First-principles data

Sn (Fm-3m) was studied in CHGNet 0.3.0 (machine-learned potential), where its cell volume per atom equals 28.1 Å^3/atom. When Sn (I41/amd) is measured, the volume is 27.06 Å³/atom (298 K, diffraction).
SrCaZrTiO6 (I-4) was studied in rigid-ion Morse (force field), where its cell volume per atom equals 12.7 Å^3/atom.
NaAuTe (P63/mmc) was studied in PBE, where its cell volume per atom equals 27.8 Å^3/atom. When NaAuTe (P63/mmc) is measured, the volume is 25.54 Å³/atom (diffraction).
Within PET-OMat-S (machine-learned potential), Fe2O3 (#167) is found to have a cell volume per atom of 10.6 Å^3/atom. Experimentally, Fe2O3 (C2/c) has a volume of 10.07 Å³/atom (293 K, diffraction).